DFT results

Q: What does r2SCAN give for La2CuBr (#225)?
A: The D_calc is 6.70 g/cm3, the signed distance to the hull of all other phases (positive above) is 322 meV per atom, the atomization energy per atom is 3.84 eV/atom and the density of states at the Fermi energy is 1.05 per eV per atom.

When MnO2 (C2/m) is measured, the volume is 9.73 Å³/atom (diffraction). When MnO2 (pyrolusite, P42/mnm) is measured, the formation enthalpy is -520.03 kJ/mol (298 K).
Q: What does PBE give for γ-manganese dioxide (#12) (compare: elements)?
A: The V_atom (PBE) is 9.86 Å3/atom, the PBE formation energy is -1.674 eV/atom and the largest local magnetic moment in PBE is 2.35 μ_B.

Q: What does r2SCAN give for Ag5Fe3Al2S10 (Pm)?
A: The theoretical min. direct gap is 0.88 eV.

Task: estimate the PBEsol+DMFT at 600 K with a fixed double counting, paramagnetic result for Hf4Mn5Fe3 (Amm2) (double counting: fixed, kelvin: 600).
Answer: DMFT bandgap E_g in the PM phase 0.0 eV, m*/m_band (DMFT) 2.3, DMFT Sommerfeld coefficient per mole of formula units 137.0 mJ/(mol K²), largest long-lived local moment of the paramagnet along a single axis from dynamical mean-field theory 1.3 μ_B and largest unscreened (instantaneous) local moment along one axis within DMFT 2.46 μ_B

Task: estimate the PBE result for MgV2H7 (#166).
Answer: atomic volume 6.1 Å3/atom

Q: What does r2SCAN give for PdGeTeO6 (#149)?
A: The net magnetic moment μ is 0.00 μ_B/atom.

Q: What does r2SCAN give for Ru2Se3Br (#148)?
A: The net magnetic moment μ is 0.00 μ_B/atom.

Q: What does r2SCAN give for Mg2Re2Si2C (#139)?
A: The atomic volume is 15.6 Å3/atom.

Q: What does r2SCAN+rVV10 give for Ge2AsTe (#166)?
A: The D_calc is 5.69 g/cm3, the atomization energy per atom is 3.44 eV/atom and the density of states at the Fermi energy is 0.074 per eV per atom.

Q: What does r2SCAN give for La2TiO5 (#62)?
A: The high-frequency dielectric constant ε_∞ (r2SCAN) is 4.24.

Q: What does r2SCAN+rVV10 give for HgSeS2 (#5)?
A: The theoretical energy gap is 1.13 eV.

Q: What does r2SCAN+U give for Cr2VO6 (#12)?
A: The largest local moment is 2.14 μ_B, the magnetic polarization J is 0.67 T, the modulus of the electron spin polarization P(E_F) is 100 % and the energy gain of the FM state over the most stable alternative spin configuration is 19 meV per magnetic atom.

Task: estimate the r2SCAN+rVV10 result for LuCl3 (P63/m) (no spin).
Answer: atomic volume 24.1 Å3/atom

Task: estimate the r2SCAN result for MnNb4N5 (Cm).
Answer: net magnetic moment μ 0.00 μ_B/atom

Task: estimate the r2SCAN result for MoPd2 (Immm).
Answer: atomic volume 14.8 Å3/atom

Q: What does r2SCAN give for MnAuGe (#129)?
A: The theoretical energy gap is 0.00 eV.